PBEsol run on CaZn2Al2 (space group I4/mmm), neutral Ca vacancy, 25-atom cell finished: DOS near E_F (about ±0.4 eV) = 0.388 states/eV per atom
r²SCAN+D3(BJ) run on Ga3AlSe4 (space group P6_3mc, hexagonal), neutral V_Se (site 4 of 4), relative to the pure elements, supercell of 48 atoms finished: ΔE_f = 3.26 eV
r²SCAN run on NaLiBa2H6 (space group P4/mmm, tetragonal), Ca_Na, substituted fraction x = 1/4 finished: lattice constant a = 4.167 angstrom, c = 8.392 angstrom, avg. dopant–NN distance (6 neighbors) = 2.171 angstrom, volume change per atom = 3.991 %
PBEsol run on Sc5ZrN6(0 1 0) surface (space group C2/m, monoclinic), slab thickness = 14.3 Å finished: surface energy per unit area = 2.86 J m⁻²
r²SCAN+D3(BJ) run on K2SrSnBr6 (space group R3), neutral K interstitial, 30-atom cell finished: total spin magnetic moment of the cell = 1 Bohr magnetons, maximum site-projected spin moment = 0.394 Bohr magnetons
r²SCAN run on LaGaAl (space group P6_3/mmc, hexagonal), Ge_Ga, substituted fraction x = 1/8 finished: lattice constant a = 4.342 angstrom, c = 9.034 angstrom, avg. dopant–NN distance (3 neighbors) = 2.532 angstrom, volume change per atom = -0.568 %
PBEsol run on ScSe2, Ti_Sc in a sheet, substituted fraction x = 1/12 finished: E_vac − E_CBM = 5.01 eV
PET-OMat-S (machine-learned potential) run on RuCo2CuAl4(1 0 0) surface (space group I4/mmm, tetragonal), slab thickness = 9.8 Å finished: surface energy per unit area = 1.91 J m⁻²
HISS run on SbSeCl, N substituting for Se in a sheet, 1 in 10 (remark: doubtful) finished: valence band maximum below the vacuum level = 6.72 eV
r²SCAN+rVV10 run on MgMnBi2S4Br2 (space group C2/m, monoclinic), As_S (4-fold site), substituted fraction x = 1/12 (remark: not the ground state) finished: total spin magnetic moment of the cell = 14 Bohr magnetons, maximum site-projected spin moment = 4.452 Bohr magnetons
r²SCAN run on Cs2CaCl4 (space group I4/mmm) finished: cell volume per atom = 35.8 Å3/atom
PBEsol run on CsMnTe2 (space group P-1, triclinic), neutral V_Te (3-fold site), relative to the pure elements, supercell of 32 atoms finished: ΔE_f = 1.67 eV
SCAN+rVV10 run on NiSeO4 (space group Cmcm), Nb substituting for Se, 1 in 6 (remark: doubtful: it includes the strain energy of another functional's geometry) finished: ΔE_sub = -5.85 eV
HSEsol run on Mo2CoNi2Si4 (space group P-3m1), (10-10) surface, 6.5 Å film finished: work function = 4.81 eV
HSE06 run on Cd7Se3Te4 (space group R3m, rhombohedral), As_Te (site 1 of 4), substituted fraction x = 1/12 finished: theoretical occupied-unoccupied gap = 0.000 eV
HISS+SOC run on Ag2CdSiSeTe3(0 1 0) surface (space group Cm, monoclinic), slab thickness = 17.5 Å (remark: doubtful: it includes the strain energy of another functional's geometry) finished: surface energy per unit area = 0.36 J m⁻²
r²SCAN run on Pd4Al(0 0 1) surface (space group P2_13, cubic), slab thickness = 13.2 Å finished: work function = 4.64 eV
HSE06 run on CaCu9Cd2 (space group P4/mbm, tetragonal) finished: theoretical E_g = 0.00 eV
r²SCAN+rVV10 run on dinickel silicide (Ni2Si) (space group I4/mmm, tetragonal) finished: cell volume per atom = 12.1 Å3/atom [observed: Ni2Si (P63/mmc): volume 10.22 Å³/atom (diffraction)]
PBEsol run on TaNi2Al3 (space group P4/mmm, tetragonal) finished: lowest zone-center optical phonon frequency (negative if imaginary) = 108.3 cm-1
HSE06 run on Nb4SiC2 (space group Cmcm, orthorhombic), neutral V_Nb (4-fold site), relative to the pure elements, supercell of 42 atoms (remark: doubtful: it includes the strain energy of another functional's geometry) finished: ΔE_f = 4.69 eV
PBEsol run on SrTlO2Br(0 1 0) surface (space group P2_1/m, monoclinic), slab thickness = 4.4 Å finished: surface energy per unit area = 0.37 J m⁻²
BLYP run on Sc3Cu2Al (space group P4/mmm, tetragonal) finished: theoretical E_g = 0.00 eV
HSE03 run on Pb4SnS4Te(11-20) surface (space group R3m, rhombohedral), slab thickness = 4.2 Å finished: theoretical direct band gap = 1.772 eV
MACE-MPA-0 (machine-learned potential) run on Hf2Ta2TeSe (space group Imma, orthorhombic) (remark: doubtful: it includes the strain energy of another functional's geometry) finished: excess enthalpy over a mechanical mixture of P4/nmm HfTaSe and P4/nmm HfTaTe = -2.241 meV/atom
PBEsol run on TiMn2O6 (space group P-31m, trigonal) (remark: not the ground state) finished: net magnetization = 0.67 μB/atom
r²SCAN run on Ba3Ga4Si2 (space group C2/m, monoclinic), Al_Si, substituted fraction x = 1/6 finished: DOS near E_F (about ±0.4 eV) = 0.433 states/eV per atom
OFR2 run on Hf2ZrPd4Si4 (space group C2/m) finished: theoretical occupied-unoccupied gap = 0.000 eV
WC run on Ga3N2As (space group P6_3mc, hexagonal), neutral V_Ga (next to 3 N), 48-atom host supercell (remark: doubtful) finished: total spin magnetic moment of the cell = 0.011 Bohr magnetons, maximum site-projected spin moment = 0.002 Bohr magnetons
LDA run on CoPt4, (10-11) film, about 7 Å thick ({733} on the underlying cubic axes), with Ir for the outermost Pt finished: work function = 5.87 eV
PET-OMat-S (machine-learned potential) run on SrAl4O7 (space group C2/c), Ca substituting for Sr, 1 in 4 finished: ΔE_sub = 0.15 eV
HSE06 run on lithium niobate-type magnesium titanate, Er_Mg, substituted fraction x = 1/8 (remark: doubtful) finished: theoretical maximum bandgap in the neighbourhood of the Fermi energy = 2.170 eV [observed: undoped MgTiO3 (geikielite, R-3): band gap 3.7 eV]